BLYP predicts that C15 CeAl$_2$ has an a of 8.104 angstrom. In experiments on it, a = 8.059 Å (Cu2Mg type).

OFR2 predicts that wurtzite AgI has an a of 4.586 angstrom and a c lattice constant of 7.477 angstrom. Experiment gives it a = 4.596, c = 7.5 Å (iodargyrite, zincite type, 298 K, X-ray diffraction).

PBE0 predicts that RbBO$_2$ [R$\bar{3}$c] has an a of 13.195 angstrom and a c lattice constant of 7.922 angstrom. Experimentally, it has a = 13.21, c = 7.78 Å.

G0W0@PBE predicts that Na$_3$MoO$_4$Cl [P4/nmm] (r²SCAN-relaxed geometry) has a calculated band-gap energy of 7.36 eV.

rVV10 gives cubic TiBr$_4$ a cell volume per atom of 33.8 Å³ per atom. Measurements on it find a volume of 35.67 Å³/atom (diffraction).

r2SCAN meta-GGA gives tetragonal TlSe [I4/mcm] a c lattice constant of 7.087 angstrom. When it is measured, a = 8.02, c = 7 Å (tetragonal, single crystal, X-ray diffraction).

r2SCAN+D4 predicts that A15 Zr3Au [Pm-3n] has a formation energy per atom of -0.37 eV atom⁻¹.

r2SCAN-L predicts that CsCdAuS$_2$ [Cmme] has a calculated smallest valence-to-conduction band separation at the same k-point of 2.68 eV.

DFT (PBE) predicts that M'-YTaO$_4$ [P2/c] has a formation energy per atom of -3.26 eV atom⁻¹. In experiments on it, the formation enthalpy is -2067 kJ/mol (M' monoclinic, powder, 298 K, oxide melt solution calorimetry with literature oxide enthalpies).

HSEsol predicts that zircon-type YbPO$_4$ has a calculated band-gap energy of 4.67 eV.

HSEsol gives K$_3$Cr$_2$P$_3$S$_{12}$ [P2$_1$/c] (remark: it relaxed far from the starting structure) an a of 9.797 angstrom, a unit cell dimension b of 12.374 angstrom, a c lattice constant of 19.265 angstrom and an angle between the a and c axes of 113.80 °.

r2SCAN with independent particles and r2SCAN's gap, at 589 nm predicts that zircon (ZrSiO$_4$) (r²SCAN-relaxed geometry) has a refractive index (RI) of 2.01 and a Δn of 0.0646. In the lab, it shows a refractive index of 2 (zircon, rounded to one decimal, opacifier crystals in glaze) and a size of the birefringence of 0.059 (zircon, at 589 nm).